DFT results

Q: What does r2SCAN+rVV10 give for AgZn₂InSe₄ (I4̄)?
A: The volume is 24.8 Å³/atom.

Q: What does DFT-r2SCAN give for calcite-type AlBO3 (R-3c)?
A: The density is 3.60 g/cm³ and the cohesive energy is 6.62 eV/atom.

Task: estimate the DFT-r2SCAN result for Ca2HfRuO6 (Cc).
Answer: shear modulus 89 GPa and Young's modulus 228 GPa

Q: What does DFT-r2SCAN give for strontium aluminosilicate (SrAl₂Si₂O₈) (P4̄)?
A: The volume is 14.9 Å³/atom.

Q: What does DFT-r2SCAN give for MnN2 (P-4m2)?
A: The bulk modulus is 47 GPa.

Q: What does DFT-r2SCAN give for Cu2FeS3 (Imm2)?
A: The shear modulus is 21 GPa and the Young's modulus is 59 GPa.

Task: estimate the DFT-r2SCAN result for Zr₂CoN (Cmcm).
Answer: density 7.32 g/cm³, energy above competing phases 176 meV/atom, cohesive energy 6.18 eV/atom and states at Fermi level 0.53 per eV per atom

Task: estimate the DFT-r2SCAN result for Ca₂Cu₂Si (C2/c).
Answer: formation energy -0.33 eV/atom

Task: estimate the DFT-HSE06 result for orthorhombic perovskite SrTcO₃ (Pnma).
Answer: formation energy -2.28 eV/atom

Q: What does DFT-r2SCAN give for coesite (SiO2) (C2/c)?
A: The volume is 11.5 Å³/atom.
Experiment gives it a volume of 11.39 Å³/atom (diffraction).

Q: What does r2SCAN+rVV10 give for TiTeF₈ (P2₁)?
A: The volume is 13.8 Å³/atom.

Q: What does DFT-r2SCAN give for calcium arsenide (Ca₃As₂) (Pnma)?
A: The density is 3.30 g/cm³ and the cohesive energy is 3.75 eV/atom.
As measured, Ca3As2 (phase not stated) has a density of 3.031 g/cm³ (298 K).

Q: What does r2SCAN+rVV10 give for CoInIrS₄ (Imma)?
A: The formation energy is -0.57 eV/atom.

Task: estimate the r2SCAN+rVV10 result for V2P4S13 (P-1).
Answer: density 2.41 g/cm³, energy above competing phases -14 meV/atom and cohesive energy 3.89 eV/atom

Q: What does DFT-r2SCAN give for the (101̄4) face of hematite (iron sesquioxide)?
A: The surface energy is 1.43 J/m2.
When Fe2O3 (R-3c) is measured, the mean surface energy is 1.35 J/m² (300 K).

Task: estimate the DFT-r2SCAN result for BaPdAs₂ (Cmmm).
Answer: density 6.61 g/cm³, cohesive energy 3.84 eV/atom and states at Fermi level 0.36 per eV per atom